Computed values

According to OFR2, neutral tin on the cadmium site (SnCd) (site 2 of 2) in Cd3SnS4 [P4/mmm, #123] (32-atom cell, chemical potentials of the pure elements) (remark: doubtful: it includes the strain energy of another functional's geometry) has a formation energy E_f of 0.53 eV.

According to MACE-MPA-0 (machine-learned potential), Mn5Ir [P-62m, #189] (remark: without LO-TO splitting) has a highest-frequency Γ mode without LO–TO splitting of 211 cm^-1.

According to WC, Sb substituting for Ge in SnGe2SiO8 [P2/m] (1 in 8) has a calculated largest gap near EF of 1.214 eV and a calculated highest occupied to lowest unoccupied eigenvalue gap of 0.000 eV.

According to DFT-PBEsol, a SmRu2Si2(100) slab [I4/mmm, #139] (4.2 Å thin film) has a work function φ of 4.16 eV.

According to DFT-PBEsol, Cd2ZnS3 [P63mc, #186] has a mean atomic volume of 22.8 A^3/atom.

At the hybrid DFT (HSE06) level, an Au3Bi5Sb(10-10) slab [P31m, #157] (17.6 Å thin film) (remark: doubtful: it includes the strain energy of another functional's geometry) shows a surface formation energy of 0.41 J m-2.

According to DFT-PBEsol, AuPO4 [I-4, #82] has a VRH shear modulus G of 44.59 GPa, an aggregate Young's modulus Y (VRH) of 107.4 GPa, a c11 of 236.4 GPa, a c12 of -52.33 GPa, a c13 of 39.62 GPa and a c33 of 62.82 GPa.

At the hybrid DFT (HSE06) level, Ba3Pd2Zn4 [C2/m, #12] shows a calculated E_gap of 0.00 eV.

According to PET-OMat-S (machine-learned potential), a neutral platinum vacancy defect (VPt) (6-fold site) in ThPtAl [P31m, #157] (54-atom cell, chemical potentials of the pure elements) has a formation energy E_f of 4.17 eV.

According to PET-OMat-S (machine-learned potential), TiAuZn2 [F-43m, #216] has a mean atomic volume of 15.8 A^3/atom.

According to r2SCAN+D3(BJ), an isolated sheet of InGaSe3 [C2/m, #12] (1 ML) has a VBM depth below vacuum of 6.48 eV.

According to DFT-PBEsol, an indium-for-magnesium substitution (InMg) (10-fold site) in Mg4PtSn [R-3m, #166] (x_In = 6.25%) (remark: doubtful: the k-mesh, or the interpolation on it, may be too coarse) has a mean density of states in a window of roughly ±0.4 eV centred on EF of 0.370 states/eV per atom.

At the hybrid DFT (HSE06) level, a HgBi2(10-10) slab [P-3m1, #164] (3.9 Å thin film) shows a work function φ of 4.27 eV.

At the HISS level, PbSn4Te5 [C2/m, #12] shows a calculated largest gap near EF of 0.509 eV and a calculated highest occupied to lowest unoccupied eigenvalue gap of 0.509 eV.

According to MACE-MPA-0+D3(BJ) (machine-learned potential), a phosphorus-for-selenium substitution (PSe) (site 1 of 3) in a sheet of Hf2PtS3Se3 (1-in-9 replacement) has a substitution energy of 1.23 eV.

At the HISS level, neutral niobium on the zirconium site (NbZr) (site 1 of 3) in Zr3NbAl2C2 [P3m1, #156] (32-site supercell) shows a mean density of states in a window of roughly ±0.4 eV centred on EF of 0.262 states/eV per atom.

At the DFT-PBEsol level, a (110)-cut slab of MnFe2PdNi2 (slab thickness of about 7 Å, indexed in the ordered cell, Mn atoms nearest the surface replaced with V) (remark: doubtful) shows a net magnetic moment μ of 1.21 Bohr magnetons per atom.

At the MACE-MPA-0 (machine-learned potential) level, Mn2Ge [P-62m, #189] (remark: doubtful: it relaxed to a cell whose proportions differ from the given one's by over 8%; without LO-TO splitting) shows a highest-frequency Γ mode without LO–TO splitting of 270 cm^-1.

At the DFT (r2SCAN) level, InNbO4 [C2, #5] shows a mean atomic volume of 12.2 A^3/atom. In the lab, InNbO4 (P2/c) shows a volume of 11.96 Å³/atom (diffraction).

According to DFT (r2SCAN), a Mn2Pd3Au6(100) slab [C2/m, #12] (8.6 Å thin film) has a work function φ of 4.76 eV.

At the hybrid DFT (HSE06) level, neutral cobalt on the selenium site (CoSe) in shandite Co3Sn2Se2 (28-site supercell) shows a mean density of states in a window of roughly ±0.4 eV centred on EF of 0.181 states/eV per atom, a spin polarization near the Fermi level of 28.55 % and a largest atomic spin magnetic moment of 2.003 μB.

At the DFT-PBEsol level, a Zr2Sn(100) slab [Pnma, #62] (5.9 Å thin film) shows a surface formation energy of 1.66 J m-2.

At the DFT-PBEsol level, Pt5NiGeSi2 [I-4m2] shows a K0 of 209 GPa.

At the r2SCAN+D3(BJ) level, an isolated sheet of ordered Hf0.75Zr0.25Se0.25Te1.75 [Cm, #8] (1 ML) shows a mean nearest-neighbour (NN) spacing of 2.828 Å, a thickness between the outermost atoms of 3.618 Å, a lattice constant a of 3.964 Å and a lattice parameter b of 13.70 Å.

At the r2SCAN+SOC level, neutral lithium on the arsenic site (LiAs) in Li2BaAs2 [I4/mmm, #139] (45-atom cell, chemical potentials of the pure elements) shows a formation energy E_f of 2.10 eV.

At the hybrid DFT (HSE06) level, an Ag2Zn2Sn(101) slab [P4/mbm, #127] (10.7 Å thin film) (remark: doubtful: it includes the strain energy of another functional's geometry) shows a surface formation energy of 0.54 J m-2.

According to r2SCAN+D3(BJ)-ATM, Bi substituting for Sn in AuSnAs [P3m1] (1 in 9) has a mean density of states in a window of roughly ±0.4 eV centred on EF of 0.461 states/eV per atom.

At the DD-r2SCANH level, a lead-for-molybdenum substitution (PbMo) in powellite (CaMoO4) (1-in-8 replacement) shows a calculated highest occupied to lowest unoccupied eigenvalue gap of 1.885 eV, a total spin magnetic moment of the cell of 2 μB and a largest atomic spin magnetic moment of 0.760 μB.

At the MS0 level, a thallium-for-indium substitution (TlIn) (3-fold site) in In2S [R-3m, #166] (1-in-16 replacement) shows a mean density of states in a window of roughly ±0.4 eV centred on EF of 0.315 states/eV per atom.

According to SevenNet-0+D3(BJ) (machine-learned potential), Sn3Pt2S10 [C2/m] has a VRH shear modulus G of 15.62 GPa, an aggregate Young's modulus Y (VRH) of 39.71 GPa and a VRH Poisson's ratio of 0.271.

At the DFT (r2SCAN) level, the (100) surface of GdOCl [P4/nmm] (9.7 Å film) shows a net magnetic moment μ of 2.33 Bohr magnetons per atom.

According to DFT-PBEsol, Na2US3 [C2/m] has a largest atomic spin magnetic moment of 1.784 μB.